Computed values

Mn2PCl (space group P4mm, tetragonal) by DFT-PBE → net magnetization 0.00 μB/atom
C15 HfV2 by DFT-PBE → unit-cell edge length a 7.318 Å, density ρ 9.502 g/cm³, average nearest-neighbour interatomic distance 2.736 Å [experiment: a = 7.4 Å (C15 Laves, 298 K), density 9.3 g/cm³ (Laves C15)]
MnSn2 (space group I4/mcm) by DFT-PBE → V/N 19.7 Å³ per atom [experiment: volume 19.94 Å³/atom (157 K, diffraction)]
K3Cl2Br (space group I4/mmm, tetragonal), uniaxial strain ε = +3% along [110] by DFT-PBEsol → unit-cell edge length a 4.560 Å, cell length c 18.98 Å, density ρ 2.257 g/cm³, average nearest-neighbour interatomic distance 3.118 Å, minimum first-shell distance around Cl 3.093 Å, d_max from Cl to its first coordination shell 3.278 Å